wolframite-type ScTaO4 (P2/c) was studied in r2SCAN+rVV10, where its bulk modulus equals 192 GPa. CuSe2 (Pa-3) was studied in r2SCAN+rVV10, where its bulk modulus equals 77 GPa. MgMnF5 (P-1, #2) was studied in r2SCAN+rVV10, where its bulk modulus equals 58 GPa. Within r2SCAN+rVV10, Ca3AsN (Pnma, #62) is found to have a bulk modulus of 67 GPa. Within r²SCAN, MgGa2SnAs4 (I-42m, #121) is found to have a bulk modulus of 62 GPa. Within r²SCAN, ordered Hg0.25Zn0.75S (Pmn2_1, #31) is found to have a bulk modulus of 73 GPa. Within r²SCAN, YCoSi2 (Cmcm, #63) is found to have a bulk modulus of 133 GPa. CaRhAs2 (Pnma, #62) was studied in r²SCAN, where its bulk modulus equals 69 GPa. La4CoSi5O18 (Pm, #6) was studied in r²SCAN, where its bulk modulus equals 56 GPa. Within r²SCAN, sphalerite ZnTe is found to have a bulk modulus of 50 GPa. When it is measured, the bulk modulus is 50.6 GPa (zinc blende (ZnTe-I), powder, high-pressure XRD). Within r²SCAN, Pd13Hg3 (Amm2) is found to have a bulk modulus of 161 GPa. Sc6Sb5Se (C2/m, #12) was studied in r2SCAN+rVV10, where its bulk modulus equals 74 GPa. Within r2SCAN+rVV10, BaCuSn3 (I4mm) is found to have a bulk modulus of 56 GPa. LiMnI3 (C2/m, #12) was studied in r2SCAN+rVV10, where its bulk modulus equals 13 GPa. Within r²SCAN, C15 HfCr2 is found to have a bulk modulus of 63 GPa. MgNi2O4 (I4_1/amd, #141) was studied in r2SCAN+U+rVV10, where its bulk modulus equals 173 GPa. Within r2SCAN+D4, Sc2Te5O13 (P-1, #2) is found to have a bulk modulus of 52 GPa. Within r²SCAN, Sr2BiVO6 (Cmc2_1, #36) is found to have a bulk modulus of 58 GPa. Within PBEsol, Heusler LuCu2In (Fm-3m, #225) is found to have a bulk modulus of 105 GPa. Within r2SCAN+U, Mg3(AsO4)2 (Cmce, #64) is found to have a bulk modulus of 127 GPa. Within r²SCAN, TaBe2 (Fd-3m) is found to have a bulk modulus of 174 GPa. GaVO2 (C2/m, #12) was studied in r2SCAN+U, where its bulk modulus equals 136 GPa. Within r2SCAN+rVV10, LiZr2(AsO4)3 (R-3c) is found to have a bulk modulus of 74 GPa. Ti7V(CO3)16 (P-1, #2) was studied in r²SCAN, where its bulk modulus equals 37 GPa. Cu2CdGeTe2Se2 (Fmm2) was studied in r2SCAN+rVV10, where its bulk modulus equals 60 GPa. ScZnIn (P63mc) was studied in r²SCAN, where its bulk modulus equals 78 GPa. O3-NaRhO2 (R-3m) was studied in r²SCAN, where its bulk modulus equals 135 GPa. Pd3S2 (R32, #155) was studied in r²SCAN, where its bulk modulus equals 113 GPa. CaLaCd4 (Imm2, #44) was studied in r²SCAN, where its bulk modulus equals 47 GPa. orthorhombic Ba2GdCu3O7 was studied in r2SCAN+U, where its bulk modulus equals 121 GPa. As measured, it has a bulk modulus of 155 GPa (powder, oxygen-deficient O7-δ, high-pressure X-ray diffraction). Within PBEsol, Y2Ni2In (Cmmm, #65) is found to have a bulk modulus of 87 GPa. Within PBEsol, Ti3SiN2 (P6_3/mmc, #194) is found to have a bulk modulus of 222 GPa.